First-principles data

compound, symmetry, case, functional, remark, result, expt.
FeCo3Pt, P21/m, (001) plane strained biaxially by +1.5%, HSE06, "doubtful: the cells may be in different spin or electronic states, so their differences needn't come from the stated change", magnetic moment per atom 1.89 Bohr magnetons per atom, -
eta-TiNi3, -, -, PBEsol, -, average volume per atom 11.2 Å3/atom, volume = 11.67 Å³/atom (diffraction)
MgBeSi2As4, I-4, -, LAK, -, average volume per atom 21.7 Å3/atom, -
La3FeAl2O9, Cmmm, -, r²SCAN, -, theoretical energy gap 0.40 eV, -
wolframite-type MgWO4, P2/c, -, SCAN, -, electron effective mass m* 2.22 mₑ, -
MnGe, P213, -1.5% uniaxial strain along [001], MACE-MPA-0 (machine-learned potential), -, average volume per atom 13.3 Å3/atom, -
MnCdS2, P-4m2, -, LDA (VWN), not the ground state, magnetic moment per atom 1.25 Bohr magnetons per atom, -
SrAl6Zn4, P-6m2, -, MACE-MPA-0 (machine-learned potential), -, Hill shear modulus 25.99 GPa; Hill-averaged Young's modulus 68.22 GPa; c11 91.84 GPa; c12 47.45 GPa; c13 43.51 GPa; c33 92.36 GPa, -
UBiTe, P4/nmm, (001) plane strained biaxially by +2%, mBEEF, -, electronic density of states near the Fermi level (within about 0.2 eV) 0.997 states/eV per atom; spin polarization ratio near the Fermi energy 79.21 %; highest spin magnetic moment among all atomic sites 2.720 μ_B, -
ordered Mg0.5Cd0.5Pd2Ga, P4/mmm, -, r²SCAN, -, density 9.514 g/cm^3; avg. NN distance rNN 2.696 angstrom; lattice parameter a 4.370 angstrom; cell length c 6.416 angstrom; avg. NN distance at the Pd site (12 neighbors) 2.837 angstrom, -
Pt7Ge2Si2, P3m1, -, PET-MAD-S 1.6 (machine-learned potential), -, average volume per atom 16.6 Å3/atom, -
Zn2PtSn, Cmc21, -, r²SCAN, -, density 10.26 g/cm^3; avg. NN distance rNN 2.614 angstrom; lattice parameter a 3.912 angstrom; b 8.874 angstrom; cell length c 8.292 angstrom; d_avg (Zn site to first-shell neighbours) 3.014 angstrom, -
HgPb2SnS4, Cmmm, -, LDA, -, theoretical energy gap 0.00 eV, -
V2RuPt, Cmmm, -, PBEsol, -, electronic density of states near the Fermi level (within about 0.4 eV) 0.835 states/eV per atom, -
K3Ca2F7, I4/mmm, -, evGW@r2SCAN, -, onset energy of strong light absorption (abs. coeff. 10/μm) 11.94 eV; 589 nm reflectivity 1.981 %; refractive index n (λ = 589 nm) 1.328; extinction coefficient κ (λ = 589 nm) 0.000; refractive index n (λ = 193 nm) 1.361; extinction coefficient κ (λ = 193 nm) 0.000, -
Au2CuSb, P4/mmm, fixed Au2CuBi cell, WC, -, average Fermi velocity 8.757 10⁵ m/s, -